With WC, we obtain for the indium aluminum nitride In5AlN6 in R3 (remark: doubtful: it includes the strain energy of another functional's geometry) a formation enthalpy of -0.21 eV atom⁻¹.
With GGA-PBE, we obtain for the strontium zinc rhenium oxide Sr2ZnReO6 in Fm-3m a density ρ of 6.718 g/cm3, an average distance from each atom to its closest neighbor of 2.129 angstrom, a unit-cell parameter a of 8.026 angstrom and a mean bond length between the Sr site and its 12 nearest neighbours of 2.838 angstrom.
With r2SCAN meta-GGA, we obtain for NbSi6C7 in R3m (-1% isotropic strain within the (0001) plane) a volume of 10.7 Å^3/atom.
Calculations on CsRbSiBrI5 in Imm2 with GGA-PBE (remark: doubtful) yield a mh* (harmonic average over directions) of 0.904 m_e.
With PBE+D3(BJ), we obtain for W4Se5Te3 in P3m1 a calculated minimum direct band gap of 0.963 eV.
Calculations on Pb3CdSeTe3 in Amm2 (under +1.2% shear between [010] and [100]) with GGA-PBEsol yield a calculated minimum direct band gap of 0.484 eV.
Calculations on a sheet of Sb4Se5S with GGA-PBEsol yield an EA of 4.75 eV.
With GGA-PBE, we obtain for the zirconium cobalt phosphide Zr4CoP in P4/mcc a formation enthalpy of -0.64 eV atom⁻¹.
With DFT-LDA, we obtain for ZnN2H4Se in P2_1 (fixed ZnN2H4Te cell) a calculated minimum direct band gap of 2.004 eV.
Calculations on the strontium zirconium nitride SrZrN2 in R-3m with PET-OMat-S (machine-learned potential) yield a lowest zone-center optical phonon frequency (negative if imaginary) of 38.38 cm-1.
Calculations on CdV2B2O7 in R-3c with PBE+U yield a formation enthalpy of -2.43 eV atom⁻¹.
With HSE03, we obtain for BiGe2SbTe5 in P3m1 a calculated minimum direct band gap of 0.722 eV.
Experimentally, SnO (P4/nmm) at ambient pressure has a band gap of 0.7 eV (indirect, optical absorption). Calculations on the tin oxide SnO in Pmn2_1 (at 2 GPa) with HSE06 hybrid DFT yield a calculated E_gap of 1.98 eV.
Calculations on intermetallic PtNi6CuAl8 in Pmmm (-0.5% [001] uniaxial strain) with PET-OMat-S (machine-learned potential) yield a volume of 12.5 Å^3/atom.
Calculations on Na2Mn2AsSb in P4mm (-2.4% [110] uniaxial strain) with GGA-PBE yield a magnetic moment per atom of 0.00 μB per atom.
With MACE-MPA-0 (machine-learned potential), we obtain for the hafnium tin oxide HfSnO4 in Cmmm a volume of 12.7 Å^3/atom.
Calculations on intermetallic Fe3Ni2 in C2/m (-1.2% isotropic strain within the (100) plane) with GGA-PBEsol yield a unit-cell parameter a of 11.61 angstrom, a unit-cell parameter b of 3.925 angstrom, a c-axis length of 2.392 angstrom, a density ρ of 8.754 g/cm3, an average distance from each atom to its closest neighbor of 2.392 angstrom and a shortest Ni–X distance (X in the first shell) of 2.392 angstrom.
When Sb2S3 (Pnma) is measured, the bulk modulus is 26.9 GPa. With PET-OMat-S+D3(BJ) (machine-learned potential), we obtain for Sb2S3 in R-3m a K0 of 38 GPa.
With GGA-PBE, we obtain for C2Si3 in Imm2 a DOS within ~0.2 eV of EF of 0.310 states/eV per atom.
With DFT-LDA, we obtain for B2TaNbO8 in I-4m2 a volume of 8.7 Å^3/atom.
When CdPSe3 (R-3) is measured, a = 6.512 Å (rhombohedral) and the density is 5.12 g/cm³ (rhombohedral, experimental). With r²SCAN+D3(BJ), we obtain for CdPSe3 in R-3 a unit-cell parameter a of 6.518 angstrom, a c-axis length of 20.13 angstrom, a density ρ of 5.117 g/cm3, an average distance from each atom to its closest neighbor of 2.314 angstrom, a shortest Cd–X distance (X in the first shell) of 2.815 angstrom and a longest center-to-vertex distance in the Cd coordination polyhedron of 2.859 angstrom.
Calculations on ordered Si0.5Ge0.5 in P2_1 with r2SCAN meta-GGA yield a minimum nearest-neighbour distance for Si of 2.351 angstrom.
With PET-OMat-S+D3(BJ) (machine-learned potential), we obtain for γ-InSe in R3m (+3% uniaxial strain along [0001], other dimensions held) a strain energy of 2.258 meV atom⁻¹ and a tension-positive uniaxial stress of 0.757 GPa.
In experiments on VBO3 (R-3c), the net moment is 0.362 μB/atom (from static magnetisation). Calculations on calcite-type VBO3 with DFT-LDA yield a magnetic moment per atom of 0.40 μB per atom.